Computed values

According to HSE06 hybrid DFT, dicobalt nitride (Pnnm) ([010], [100] shear strain component = +3.6%) has a minimum optical phonon frequency ω_min at the Γ point (imaginary modes negative) of 124.0 cm⁻¹. At the DFT-LDA level, Ca1 O2 Ru2 S4 (C2) shows an average volume per atom of 15.8 Å^3/atom. According to r2SCAN meta-GGA, rhombohedral perovskite potassium niobate ((11-20) biaxial strain, ε∥ = +2%, ε⊥ = 0) has an average nearest-neighbour interatomic distance of 2.058 angstrom, a d_min(O–first shell) of 1.871 angstrom and a longest center-to-vertex distance in the O coordination polyhedron of 2.246 angstrom. At the rVV10 level, S1 Te5 Zr3 (P3m1) shows a minimum optical phonon frequency ω_min at the Γ point (imaginary modes negative) of 20.05 cm⁻¹. According to DFT-LDA, Br2 Ca1 Cd1 (R-3m) has a bulk modulus of 14 GPa. At the DFT (PBEsol) level, Bi1 Rh1 Ti1 (F-43m) shows an average volume per atom of 19.8 Å^3/atom. According to DFT (PBEsol), Ga1 Ge1 Y2 (Amm2) has a density of states within about 0.2 eV of the Fermi energy of 0.665 states/eV per atom, an average vF of 3.355 10⁵ m/s, a G_VRH of 57.27 GPa, a Young's modulus E in the Hill approximation of 139.2 GPa, a Drude ħω_p (rms average over x, y and z) of 3.280 eV and a directionally averaged resistivity–mean free path product of 17.62 10⁻¹⁶ Ω m². At the MACE-MPA-0 (machine-learned potential) level, Cd1 Mg1 N2 Sr1 (I4mm) (cell parameters taken from SrMgZnN2) shows a minimum optical phonon frequency ω_min at the Γ point (imaginary modes negative) of -235.8 cm⁻¹. At the PET-MAD-S 1.6 (machine-learned potential) level, barium pernitride (C2/c) shows a minimum optical phonon frequency ω_min at the Γ point (imaginary modes negative) of 89.10 cm⁻¹. According to PBEsol+SOC, Co2NiIn2 (R3m) has a magnetic moment of 0.57 Bohr magnetons per atom. At the HSE06 hybrid DFT level, Al3 Hf2 W1 (R-3m) (uniaxial strain ∥ [0001]: +3%) shows a minimum optical phonon frequency ω_min at the Γ point (imaginary modes negative) of 104.2 cm⁻¹. According to DFT (PBEsol), bismuth phosphate (I41/a) has a computed band gap of 3.67 eV. Experimentally, BiPO4 (P21/c) has an optical gap of 3.8 eV (from a Tauc plot for an indirect gap, at an unstated temperature, by diffuse reflectance, on a powder). According to OFR2, Li3 O4 U1 (I4/mmm) has an average volume per atom of 10.3 Å^3/atom. According to PET-OMat-S (machine-learned potential), Hg1 Mg1 Te4 Zn2 (P3m1) has a minimum optical phonon frequency ω_min at the Γ point (imaginary modes negative) of 22.62 cm⁻¹, an average lattice thermal conductivity at room temperature of 2.102 W/m·K, a κL perpendicular to c at room temperature of 2.465 W/m·K, a lattice thermal conductivity parallel to c (300 K) of 1.375 W/m·K and an orientation-averaged phonon thermal conductivity at room temperature for isotopically pure material of 2.137 W/m·K. At the DFT (PBEsol) level, Ba1 Ga2 Sn2 Sr1 (P4mm) (cell parameters taken from BaSrGa2Al2) shows a ρλ product along [001] of 35.11 10⁻¹⁶ Ω m². According to DFT (PBEsol), cubic calcium titanate (Pm-3m) has a minimum optical phonon frequency ω_min at the Γ point (imaginary modes negative) of -136.1 cm⁻¹.